Calculated properties

In experiments on unstrained Cr (Im-3m), the volume is 11.99 Å³/atom (diffraction). Cr in Im-3m (+1% biaxial strain in the (001) plane) was studied in DFT-PBEsol, where its cell volume per atom equals 11.3 Å3/atom.
titanium(III) sulfide (Ti2S3) in R-3 was studied in DFT-HSE06, where its computed band-gap energy equals 0.00 eV.
Within PET-OMAD-S (machine-learned potential), Ca3YPt4 in I4/mmm (-0.75% uniaxial strain along [001]) is found to have a cell volume per atom of 20.2 Å3/atom.
Ca2Au10AlGa in P-4m2 was studied in LDA+SOC, where its mean density of states in a window of roughly ±0.4 eV centred on E_F equals 0.363 states/eV per atom.
TaVAl6 in Cmmm was studied in DFT-PBEsol, where its E_form equals -0.30 eV/atom.
Measurements on Li2CdSn (F-43m) find a = 6.727 Å (experimental value quoted from Pobitschka and Schuster). Li2CdSn in F-43m was studied in DFT-PBEsol, where its ρ equals 5.403 g/cm3, its average nearest-neighbor distance ⟨d_NN⟩ equals 2.903 Å, its a-axis length equals 6.703 Å and its average Cd-site bond length (8 nearest neighbors) equals 2.903 Å.
Rb2LiNF6 in Fm-3m was studied in DD-RSH-CAM, where its computed band-gap energy equals 6.44 eV.
Within DFT-PBEsol, MgCuGaTe3 in Cm (remark: without LO-TO splitting) is found to have a highest phonon wavenumber at q = 0 (without LO–TO splitting) of 261 cm^-1.
Within DFT-PBEsol, MgCdSi2As4 in I-4 is found to have a bulk elastic modulus of 65 GPa.
ZrTa4 in Fmmm was studied in EAM (force field), where its cell volume per atom equals 18.9 Å3/atom.
CsLiIn4Bi2 in P3m1 was studied in DFT-r2SCAN, where its E_form equals -0.17 eV/atom.
Within DFT-PBEsol, L12 Fe3Ge (spins up-up-down) is found to have an average nearest-neighbor distance ⟨d_NN⟩ of 2.534 Å.
Within r2SCAN+rVV10, Ge3S2Te4 in P3m1 (+1% biaxial strain in the (0001) plane) is found to have a mean density of states in a window of roughly ±0.2 eV centred on E_F of 0.585 states/eV per atom, an energy difference ΔE with respect to the unstrained lattice of 1.471 meV per atom and a half-trace of the in-plane stress tensor (compression negative) of 0.958 GPa.
Within MS-B86bl, Sr2AgGa in R3m (on the lattice of Sr2CuGa) is found to have a mean density of states in a window of roughly ±0.2 eV centred on E_F of 0.868 states/eV per atom and a ⟨v_F⟩ of 3.448 10⁵ m/s.
cesium magnesium fluoride (CsMgF3) in Pm-3m (started as I4/mcm) was studied in DFT (LDA), where its E_form equals -3.48 eV/atom.
TaNb2W5 in Cmmm was studied in DFT-r2SCAN, where its mean density of states in a window of roughly ±0.4 eV centred on E_F equals 0.518 states/eV per atom and its ΔE relative to the I4/mmm configuration equals -6.904 meV per atom.
Ti3VB4 in Cm (+1.5% uniaxial strain along [100], other dimensions held) was studied in LAK, where its mean density of states in a window of roughly ±0.2 eV centred on E_F equals 0.433 states/eV per atom.
TaNbCr2Co2 in Imm2 was studied in DFT-r2SCAN, where its ρ equals 10.59 g/cm3, its average nearest-neighbor distance ⟨d_NN⟩ equals 2.490 Å, its a-axis length equals 4.646 Å, its b equals 4.899 Å, its cell parameter along the c axis equals 6.831 Å and its average Co-site bond length (6 nearest neighbors) equals 2.417 Å.
Hf3V2C2N3 in R3m was studied in MACE-MPA-0 (machine-learned potential), where its softest optical mode frequency at q = 0 (negative if unstable) equals 73.97 cm^-1.
gallium dibromide (GaBr2) in C2/m (at 6 GPa) was studied in evGW0@PBEsol, where its computed E_g (direct) equals 4.282 eV and its median optical transition energy E_med equals 8.658 eV.
C24H20ClNO2Te2 in P-1 was studied in M08-SO, where its computed band-gap energy equals 3.31 eV.
Within TASK, MgCd2HgS4 in P3m1 is found to have a computed E_g (direct) of 2.058 eV.
In experiments on HfCo2Sn (Fm-3m), the volume is 15.03 Å³/atom (diffraction). Within DFT-PBEsol, HfCo2Sn in P42/mmc is found to have a cell volume per atom of 14.9 Å3/atom.
Within r2SCAN+rVV10, Pb3HgTe4 in P4/mmm (remark: doubtful: it includes the strain energy of another functional's geometry) is found to have an E_form of -0.35 eV/atom.
Within DFT-r2SCAN, Pd3Al in I4/mmm is found to have an a-axis length of 4.011 Å, a cell parameter along the c axis of 7.262 Å, a ρ of 9.842 g/cm3 and an average nearest-neighbor distance ⟨d_NN⟩ of 2.705 Å.
Pd3CuSn2Sb6 in R-3 was studied in MACE-MPA-0 (machine-learned potential), where its c44 equals 15.73 GPa, its Poisson's ratio (Hill) equals 0.401, its polycrystalline P-wave velocity equals 3.374 km/s, its v_t (polycrystal) equals 1.371 km/s and its Debye temperature (elastic) equals 161.3 K.
MoTiCSi in R3m was studied in revTPSS, where its mean density of states in a window of roughly ±0.2 eV centred on E_F equals 0.762 states/eV per atom and its ⟨v_F⟩ equals 3.437 10⁵ m/s.
Within AM05, SrHfSb2O8 in P-3m1 is found to have a computed E_g (direct) of 2.403 eV.
A15 Ta3Au in Pm-3n (-3% biaxial strain in the (111) plane) was studied in DFT-HSE06, where its mean density of states in a window of roughly ±0.2 eV centred on E_F equals 0.860 states/eV per atom.
Within TASK, C14H8Se2 in P21/c (+2% biaxial strain in the (100) plane) (remark: doubtful) is found to have a reciprocal of the direction-averaged inverse hole effective mass of 3.187 m_0.
Within TASK, Ti2Ta2Nb2C3 in C2/m (-0.75% uniaxial strain along [100]) is found to have a mean density of states in a window of roughly ±0.2 eV centred on E_F of 0.401 states/eV per atom.
Mo2VReS8 in Imm2 (+2.4% biaxial strain in the (010) plane) was studied in r2SCAN+D3(BJ), where its maximum first-shell bond length around rhenium equals 2.392 Å and its out-of-plane strain normal to (010) equals -0.918 %.